| formula | space group | system | measured | method | remark | result |
|---|---|---|---|---|---|---|
| LaLuY2O6 | Pm | under uniaxial strain of -1% in the [010] direction | - | DFT-r2SCAN | doubtful | m_h* (harmonic average over directions) 1.187 m_e |
| Ba2NiOsO6 | P-3m1 | - | ordered moment 1.47 μB (for Ni, 5 K, neutron powder diffraction) | DFT-r2SCAN | - | highest spin magnetic moment among all atomic sites 1.740 Bohr magnetons |
| Fe3Co3O8 | R-3m | - | - | DFT-r2SCAN | - | net magnetization 0.64 μ_B/atom |
| rock-salt zirconium(III) nitride | Fm-3m | - | band gap 0 eV (a metal, no gap) | rSCAN | - | computed energy band gap 0.00 eV |
| Ba2TiSnO6 | Amm2 | +2.4% uniaxial deformation along [100], cell otherwise fixed | - | GLLB-SC | - | CBM effective mass 0.41 m_e |
| ordered GaSe0.25S0.75 | P3m1 | (0001) biaxial strain, ε = -1.6% | - | PET-MAD-S 1.6+D3(BJ) (machine-learned potential) | - | average volume per atom 21.6 Å^3/atom |
| SnO2 (tin(IV) oxide) | - | 2D form, in-plane uniaxial ε = +2%, ⊥ shortest lattice translation, other dimensions kept constant | - | DFT-PBEsol | - | mean nearest-neighbor separation 2.097 Å; geometric thickness (center to center of the outermost atoms) 1.978 Å; shortest Sn–neighbor distance in the first coordination shell 2.097 Å; longest center-to-vertex distance in the Sn coordination polyhedron 2.121 Å |
| Hg2SeTe | P3m1 | - | - | DFT-PBEsol | - | E_form -0.16 eV per atom |
| ordered CdAl1.5Ga0.5S4 | C2 | (010) biaxial strain, ε_∥ = +4.5%, ε_⊥ = 0 | - | DFT-PBEsol | - | total energy per atom referenced to zero strain 21.53 meV atom⁻¹; mean in-plane normal stress in the tension-positive convention 3.366 GPa |
| ordered PbSe0.25Te0.75 | R-3m | under uniaxial strain of +1.5% in the [11-20] direction | - | GFN1-xTB (tight binding) | - | total energy per atom referenced to zero strain 1.102 meV atom⁻¹; uniaxial stress (tension positive) 0.809 GPa |
| AgCoO2 (silver cobaltite) | R-3m | under uniaxial strain of +0.75% in the [0001] direction | - | CHGNet 0.3.0+D3(BJ) (machine-learned potential) | - | min. optical phonon freq. at Γ (imag. as negative) 49.89 cm⁻¹ |
| PtS2 | P-3m1 | -1.6% biaxial strain in the (0001) plane | - | GFN1-xTB (tight binding) | - | total energy per atom referenced to zero strain 0.427 meV atom⁻¹; mean in-plane normal stress in the tension-positive convention -0.111 GPa |
| BaMnSb2 | I4/mmm | at a pressure of 1.5 GPa | BaMnSb2 (I4/mmm): ordered moment 3.95 μB (for Mn, at 4 K, by neutron diffraction, on a single crystal) | DFT-PBE | - | highest spin magnetic moment among all atomic sites 3.720 Bohr magnetons |
| PdSi (palladium monosilicide) | I4/mcm | - | PdSi (Pnma): formation enthalpy -54 kJ/mol | LAK | doubtful: it includes the strain energy of another functional's geometry | E_form -0.27 eV per atom |
| Li2Ni3NbO8 | P63mc | (0001) biaxial strain, ε = -4.5% | - | DFT-PBE | - | net magnetization 0.21 μ_B/atom |
| MgCdZnTe3 | P3m1 | - | - | HSE06@PBE | - | computed E_g^dir 1.686 eV |
| delta-TaN | Fm-3m | - | TaN (P-6m2): bulk modulus 351 GPa (powder, in situ high-pressure X-ray diffraction) | DFT-PBE | - | bulk modulus B 331 GPa |
| MnP-type nickel monogermanide | - | (001) biaxial strain, ε = +0.75% | - | DFT-PBE | - | longest center-to-vertex distance in the Ge coordination polyhedron 2.520 Å; strain perpendicular to the (001) plane -0.743 % |
| Na2Pt | P63/mmc | (10-10) biaxial strain, ε_∥ = +1.5%, ε_⊥ = 0 | - | DFT (LDA) | without LO-TO splitting | ω_max(Γ) 238 cm⁻¹ |
| ordered Hf0.25Ti0.75O2 | Cm | (010) biaxial strain, ε = -1.2% | - | GFN1-xTB (tight binding) | - | total energy per atom referenced to zero strain 1.961 meV atom⁻¹; mean in-plane normal stress in the tension-positive convention -2.462 GPa |
| SnGe7 | P3m1 | - | - | MACE-MPA-0 (machine-learned potential) | - | average volume per atom 24.9 Å^3/atom |
| BiIn3Se3Te3 | - | 2D form | - | WC | doubtful | ionization energy 5.48 eV |
| Sc3Hf2N3O4 | Immm | - | - | DFT-PBEsol | - | computed energy band gap 0.27 eV |
| W2MoS6 | - | 2D form, biaxially strained in plane by -0.5% | - | DFT-PBE | - | computed energy band gap 1.82 eV |
| KFeCr2O8 | C2/m | (001) biaxial strain, ε = -2% | - | DFT-PBE | - | net magnetization 0.42 μ_B/atom |
| ScYN2 | C2/m | - | - | DFT-PBE | - | average distance from the Y site to its 6 nearest neighbors 2.395 Å |
| Mg2Cd2CaZnS6 | Cm | - | - | DFT-PBEsol | - | average volume per atom 23.8 Å^3/atom |
| InAuSb2 | P3m1 | - | - | HSE03 | - | computed energy band gap 0.00 eV |
| ordered Cd0.5Zn0.5Te | P3m1 | (0001) biaxial strain, ε = +3% | - | DFT-PBEsol | - | min. optical phonon freq. at Γ (imag. as negative) 33.71 cm⁻¹ |
| ZrGe2SiO8 | P3m1 | - | - | DFT-r2SCAN | - | m_h* (harmonic average over directions) 2.063 m_e |
| Zr2Mo3C3Sn2 | P3m1 | - | - | DFT (LDA) | - | D(E) averaged from about 0.2 eV below to about 0.2 eV above E_F 0.678 states/eV per atom |
| Li2SrGeS4 | I-42m | (001) biaxial strain, ε = -1.6% | unstrained Li2SrGeS4 (I-42m): volume 20.73 Å³/atom (293 K, diffraction) | PBE+D3 | - | average volume per atom 20.8 Å^3/atom |